ScCo₄Si in #187, +1.2% (0001) biaxial strain by PBEsol => magnetic moment 0.67 μB/atom
WMoN₂ in #25, +1% (010) biaxial strain by PBE => volume 10.4 Å³/atom
Pb₂BiTaO₆ in #25 by PBE => electron effective mass 0.56 m_e
Hg₃PAs in #187, with the lattice vectors of Cd₃PAs by PBEsol => density of states within about 0.2 eV of the Fermi level 0.265 states/eV per atom
CuAl2O4 in Fd-3m, on the lattice of CuCr2O4 by PBEsol => magnetic moment 0.14 μB/atom
In2NTe in R-3m by PBE => density of states within about 0.2 eV of the Fermi level 0.388 states/eV per atom, mean Fermi velocity 7.005 10⁵ m/s
ZnIrAs2 in R3m by PBEsol => density 7.978 g/cm³, mean distance to the nearest neighbour 2.373 Å, lattice constant a 3.951 Å, lattice constant c 18.82 Å, mean distance from the Ir site to its 4 nearest neighbours 2.369 Å
Ni₂Cu in #139 by PBEsol => lattice constant a 2.469 Å, lattice constant c 10.51 Å, density 9.380 g/cm³, mean distance to the nearest neighbour 2.437 Å, shortest distance from Ni to its first shell of neighbours 2.421 Å, longest distance from Ni to its first shell of neighbours 2.500 Å
SnPbO₂ in #36 by r2SCAN => hole mass (harmonic mean over directions) 1.299 m_e
La2Al3Pb in Pmm2 by PBE => density of states within about 0.2 eV of the Fermi level 0.428 states/eV per atom
Lu₂Zn₁₇ in #166 by PBEsol => density of states within about 0.4 eV of the Fermi level 0.226 states/eV per atom
tetragonal SrTiO3 in I4/mcm, +0.75% biaxial strain in the (001) plane by PET-OMat-S (machine-learned potential) => volume 12.4 Å³/atom [experiment: unstrained SrTiO3 (I4/mcm): volume 11.84 Å³/atom (diffraction)]
SnSi2Ge3 in Cm, Imm2 order by GFN1-xTB (tight binding) => volume 24.4 Å³/atom
Fe₃Co₂Ni₇ in #38, -1% uniaxial deformation along [001] by PBEsol => longest distance from Fe to its first shell of neighbours 2.483 Å, mean transverse strain 0.290 %
MoSnS₄ in #12 by PBE (remark: doubtful: it includes the strain energy of another functional's geometry) => formation energy -0.40 eV/atom
ZrTi₃N₄ in #166, -1.5% (0001) biaxial strain by PET-OMat-S (machine-learned potential) => volume 10.1 Å³/atom
GaSBr, 2D form, in-plane strain: +1%, biaxial by vdW-DF-cx => hole mass (harmonic mean over directions) 0.460 m_e, energy relative to the unstrained cell 1.656 meV/atom, mean in-plane stress, positive in tension 0.865 N/m
Rb₃CuO₂ in #14, strained +2.25% in shear between [100] and [010] by PBEsol => energy relative to the unstrained cell 0.404 meV/atom, shear stress 0.243 GPa
Sn₂SiGeO₈ in #71, +3% equibiaxial strain in (001), other strain components zero by PBE => electron effective mass 0.15 m_e
wurtzite BeO in P63mc, +1% biaxial strain in the (0001) plane by PBEsol => strain normal to the (0001) plane -0.383 %
Mn₂NCl in #166 by PBE (remark: not the ground state) => magnetic moment 1.41 μB/atom
CdZn₃S₂Se₂ in #156, -1.2% (0001) biaxial strain by WC => hole mass (harmonic mean over directions) 0.314 m_e, energy relative to the unstrained cell 2.576 meV/atom, mean in-plane stress, positive in tension -1.481 GPa
Mn2AsCl in P-6m2 by LDA => electron effective mass 2.21 m_e
Cd₂SeTe in #160 by HSE06@PBE => computed smallest direct gap 0.838 eV